According to r²SCAN+rVV10, rhombohedral Dy₂Ge₆Se₉ (R-3m, rhombohedral) has a cell volume per atom of 23.8 Å³/atom.
At the r2SCAN level, orthorhombic CuTa₂O₆ (Pbcn, orthorhombic) shows a cell volume per atom of 11.2 Å³/atom.
At the r²SCAN+rVV10 level, hexagonal Ni₃GeTe₂ (P6₃/mmc, hexagonal) shows a cell volume per atom of 18.1 Å³/atom.
According to r²SCAN+rVV10, orthorhombic Lu₂ZrS₅ (Pnma, orthorhombic) has a cell volume per atom of 19.5 Å³/atom.
At the vdW-DF-cx level, monoclinic LuSe₂ (P2₁/c, monoclinic) shows a cell volume per atom of 21.5 Å³/atom.
According to r²SCANh, Cs2Na2Hf4Ge3O16 (Cmm2) has a cell volume per atom of 20.5 Å³/atom.
According to r2SCAN, rhombohedral CaSc₃O₄ (R-3m, rhombohedral) has a cell volume per atom of 11.5 Å³/atom.
According to r²SCAN+U, tetragonal TaVO₄ (P-42₁m, tetragonal) has a cell volume per atom of 11.1 Å³/atom.
According to r²SCAN+rVV10, tetragonal Mg₂Cu₂SnGe (P-4m2, tetragonal) has a cell volume per atom of 18.1 Å³/atom.
At the r2SCAN level, tetragonal ScTi₂Ru₃ (P4/mmm, tetragonal) shows a cell volume per atom of 15.0 Å³/atom.
At the HSE06+D3 level, trigonal Ca₂MgH₆ (P-3m1, trigonal) shows a cell volume per atom of 11.2 Å³/atom.
When Ba2BiSbO6 (R-3) is measured, the volume is 15.66 Å³/atom (diffraction). At the r2SCAN level, rhombohedral Ba₂BiSbO₆ (R-3, rhombohedral) shows a cell volume per atom of 15.7 Å³/atom.
According to r²SCAN+rVV10, hexagonal GaGeAsSe (P6₃mc, hexagonal) has a cell volume per atom of 24.5 Å³/atom.
According to r²SCAN+rVV10, tetragonal Tl₄SnTe₂Se (I4/mcm, tetragonal) has a cell volume per atom of 30.3 Å³/atom.
According to r2SCAN, tetragonal Ba₂PbGe₂ (P4/mbm, tetragonal) has a cell volume per atom of 32.5 Å³/atom.
At the r2SCAN level, LiZn2GaO4 (I-42m) shows a cell volume per atom of 11.3 Å³/atom.